First-principles data

Zr2PdNi3In2 [P-4m2, no. 115] | WC | volume: 15.9 Å³ per atom
tetragonal Mo5Si3 [I4/mcm], -0.75% uniaxial strain along [110] | PET-OMat-S (machine-learned potential) | volume: 14.3 Å³ per atom [experiment: unstrained Mo5Si3 (I4/mcm): volume 14.17 Å³/atom (diffraction)]